formula  symmetry  case  method  result  measured
cadmium zinc sulfide (CdZnS$_{2}$)  P3m1, trigonal  +2% biaxial strain in the (0001) plane  DFT-PBEsol  energy relative to the unstrained cell 5.489 meV/atom; mean in-plane stress, positive in tension 2.146 GPa  -
potassium hexafluorosilicate  Fm$\bar{3}$m, cubic  +1% biaxial strain in the (111) plane  GW (G₀W₀@PBE)  calculated smallest direct gap 12.35 eV  unstrained K2SiF6 (Fm-3m): optical gap 9.6 eV (powder, 7.3 K, exciton peak in synchrotron VUV luminescence excitation spectrum)
MgAg2Cd  Fm-3m  -  PET-OMAD-S (machine-learned potential)  lowest optical phonon at the zone centre (negative if imaginary) 92.28 cm⁻¹  -
Ni$_{3}$Al$_{4}$ intermetallic  C2/m, monoclinic  -0.8% uniaxial strain along [100]  DFT-PBE  density of states within about 0.2 eV of the Fermi level 0.490 states/eV per atom  -